DFT results

crystal	symmetry	system	experiment	method	remark	result
Ti2TaAlC2	P6_3/mmc	-3.6% isotropic strain within the (0001) plane	-	LDA	-	mean density of states in a window of roughly ±0.4 eV centred on EF 0.357 states/eV per atom
La2ScAlO6	I4/m	fixed Lu2ScAlO6 cell	-	r2SCAN	-	electron effective mass m* 0.61 m₀
HfSSe	P3m1	-4.5% axial strain along [0001] at fixed cross-section	-	rev-vdW-DF2	-	calculated minimum direct band gap 1.384 eV
PdPtBr4	Pc	-	-	PBEsol	-	lowest ω_opt(Γ) (< 0 if imaginary) 32.27 cm^-1
Ti3CN2	P-3m1	-	-	r2SCAN	-	mean density of states in a window of roughly ±0.2 eV centred on EF 0.369 states/eV per atom
TaN	P63/mmc	-	a = 3.048, c = 4.918 Å (diffraction); TaN (phase not stated): density = 13.7 g/cm³ (bulk)	PBEsol	-	mass per unit volume 15.24 g/cc; avg. NN distance rNN 2.222 Å; a 2.892 Å; lattice parameter c 5.866 Å; average Ta-site bond length (6 nearest neighbors) 2.222 Å
TaNbO5	C2/m	at 2 GPa	-	r2SCAN	-	calculated minimum direct band gap 2.312 eV
Pt2CuAl6	I4/mmm	-0.75% biaxial strain in the (001) plane	-	PBE	without LO-TO splitting	highest optical phonon frequency at Γ 309 cm^-1